According to DFT-r2SCAN, In substituting for Mg (16-fold site) in Mg16ScAl12 in I-43m (1 in 16) has a mean density of states in a window of roughly ±0.4 eV centred on EF of 0.373 states/eV per atom.

Experiment gives SiC (P63mc) a band gap of 3.2 eV (4H, indirect). At the HSE06@PBE level, 4H-SiC shows a calculated largest eigenvalue gap in the neighborhood of the Fermi level of 3.189 eV and a calculated energy of the lowest unoccupied state relative to the highest occupied state of 3.189 eV.

At the DFT-PBEsol level, the LaNiBN(001) surface in No. 129 (22.4 Å thick layer) shows a work function Φ of 2.3 eV.

At the DFT-PBEsol level, the PtNiGeSi(100) surface in No. 31 (7.0 Å thick layer) shows a mean density of states in a window of roughly ±0.2 eV centred on EF of 0.468 states/eV per atom.

At the DFT-PBEsol level, the FeB(001) surface in No. 62 (4.0 Å thick layer) shows a mean density of states in a window of roughly ±0.2 eV centred on EF of 0.412 states/eV per atom, a spin polarization near the Fermi level of -34.07 % and a largest local spin magnetic moment μ_spin of 2.309 Bohr magnetons.

According to DFT (LDA), a neutral O vacancy (site 4 of 4) in LaYTa2O8 in No. 5 (simulation box of 24 atoms) has a maximum displacement of a host atom from its unrelaxed position of 0.283 Å.

According to DFT-HSE06, ScInGaAlO6 in No. 8 has a calculated band gap Eg of 4.3 eV.

At the DFT-PBEsol level, a neutral Si vacancy in NbSi2 in No. 153 (supercell size: 27 atoms, chemical potential limit: Nb-rich) shows a formation energy of 2.0 eV.

At the PET-OMAD-S (machine-learned potential) level, Ge at the P position (site 5 of 5) in In6P5As in No. 156 (substitution level 1/15) shows a ΔE_sub of 1.2 eV.

At the DFT-r2SCAN level, a neutral Zr vacancy in polar orthorhombic ZrO2 (simulation box of 24 atoms) shows a net spin magnetisation per cell of 4 Bohr magnetons and a largest local spin magnetic moment μ_spin of 0.675 Bohr magnetons.

According to DFT-PBEsol, the Sn2CGe(11-20) surface in No. 160 (6.0 Å thick layer) (remark: doubtful: it includes the strain energy of another functional's geometry) has a γ_surf of 0.5 J m-2.

According to DFT-PBEsol, Y3LuO6 in No. 8 has a static k value of 20.

According to DFT-PBEsol, MgMn6Ge6 in P6/mmm has a formation energy per atom of -0.2 eV per atom.

At the rev-vdW-DF2 level, NiTiO2Br2 in No. 25 shows a largest local spin magnetic moment μ_spin of 1.422 Bohr magnetons.

According to DFT-PBEsol, Ag at the Zn position (site 1 of 2) in ordered Mg0.5Zn0.5O in No. 156 (substitution level 1/8) has a net spin magnetisation per cell of 0.998 Bohr magnetons and a largest local spin magnetic moment μ_spin of 0.288 Bohr magnetons.

According to DFT-PBE, InAlGa2O6 in No. 146 has a Debye temperature (elastic) of 561.9 K.

According to SevenNet-0+D3(BJ) (machine-learned potential), ordered Na0.625Li0.375F in No. 139 has a max. Γ phonon freq. (computed cell) of 394.3 cm-1.

According to DFT-PBEsol, the (001) surface of rock-salt ScBi in Fm-3m (14.9 Å film) has a γ_surf of 0.6 J m-2.

At the DFT-r2SCAN level, a neutral Si antisite on the C site (site 2 of 3) in Ge2Si3C3Sn2 in No. 156 (simulation box of 30 atoms) shows a mean density of states in a window of roughly ±0.4 eV centred on EF of 0.070 states/eV per atom.

Experimentally, SrNbO3 (Pnma) has a volume of 13.07 Å³/atom (diffraction). According to MACE-MPA-0 (machine-learned potential), SrNbO3 in R-3m has a cell volume per atom of 14 Å³ per atom.

At the rSCAN level, the In2Ga3N2As3(100) surface in No. 44 (7.8 Å thick layer) (remark: doubtful: it includes the strain energy of another functional's geometry) shows a γ_surf of 0.6 J m-2.

According to LAK, TiWAl4 in No. 119 has a mean density of states in a window of roughly ±0.4 eV centred on EF of 0.527 states/eV per atom.

At the DFT-PBE level, Sn2Si2GeC3 in No. 160 shows a ρ of 5.240 g cm⁻³, a mean NN distance of 2.061 Å, an a of 3.230 Å, a unit cell dimension c of 42.32 Å, a mean interatomic distance between germanium and its 4 nearest neighbouring atoms of 3.049 Å and a mean interatomic distance between carbon and its 4 nearest neighbouring atoms of 2.028 Å.

According to PET-OMat-S+D3(BJ) (machine-learned potential), Si at the Ga position (site 7 of 8) in ordered GaSe0.625S0.375 in No. 156 (substitution level 1/24) has a ΔE_sub of 1.1 eV.